First-principles data

Crystal & Symmetry & System & observed & Method & Result \\
\hline
Heusler TiCo2Al & Fm-3m & +3% uniaxial strain along [001] & unstrained TiCo2Al (Fm-3m): ordered moment = 0.35 μB (for Co) & PBEsol & near-Fermi-level density of states (DOS, window half-width ≈ 0.2 eV) 0.653 states/eV per atom; mean Fermi velocity ⟨vF⟩ 2.508 10⁵ m/s; spin polarization P close to the Fermi level 33.53 %; largest atomic spin magnetic moment 0.497 Bohr magnetons; total energy per atom referenced to zero strain 6.171 meV atom⁻¹ \\
PtAgRu6 & P2/m & on the lattice of CoAgRu6 & - & AM05 & near-Fermi-level density of states (DOS, window half-width ≈ 0.2 eV) 0.881 states/eV per atom \\
Sb5Se4 & I4/m & - & - & PBEsol & near-Fermi-level density of states (DOS, window half-width ≈ 0.2 eV) 0.365 states/eV per atom \\
Cs3RbK2BiAs & P3m1 & - & - & PBEsol & near-Fermi-level density of states (DOS, window half-width ≈ 0.2 eV) 0.499 states/eV per atom \\
Ta7In & Cmmm & at 9 GPa & - & PBEsol & near-Fermi-level density of states (DOS, window half-width ≈ 0.2 eV) 0.738 states/eV per atom \\
Pt2Ga & P63/mmc & - & - & PBEsol & near-Fermi-level density of states (DOS, window half-width ≈ 0.2 eV) 0.324 states/eV per atom \\
Pb3HgS4 & P4/mmm & - & - & LDA & near-Fermi-level density of states (DOS, window half-width ≈ 0.2 eV) 0.134 states/eV per atom \\
MgPd5Sn & P4/mmm & - & - & HSE06 & near-Fermi-level density of states (DOS, window half-width ≈ 0.2 eV) 0.365 states/eV per atom; Hill shear modulus 44.98 GPa; VRH-averaged elastic modulus E 121.0 GPa; C11 170.3 GPa; C12 100.2 GPa; C13 116.9 GPa \\
Mg2LaRh & Cmcm & - & - & LDA (VWN) & near-Fermi-level density of states (DOS, window half-width ≈ 0.2 eV) 0.640 states/eV per atom \\
L21 Co2MnGa & - & - & ordered moment = 3 μB (L21, for Mn) & PBEsol & near-Fermi-level density of states (DOS, window half-width ≈ 0.2 eV) 0.560 states/eV per atom; mean Fermi velocity ⟨vF⟩ 1.985 10⁵ m/s; spin polarization P close to the Fermi level 75.07 %; Hill shear modulus 96.04 GPa; VRH-averaged elastic modulus E 251.3 GPa; largest atomic spin magnetic moment 2.658 Bohr magnetons \\
Co5Pt2Ni & R3m & - & - & WC & near-Fermi-level density of states (DOS, window half-width ≈ 0.2 eV) 1.061 states/eV per atom; spin polarization P close to the Fermi level -68.59 %; largest atomic spin magnetic moment 1.798 Bohr magnetons \\
NbMo3 & Immm & - & - & HSE03 & near-Fermi-level density of states (DOS, window half-width ≈ 0.2 eV) 0.411 states/eV per atom \\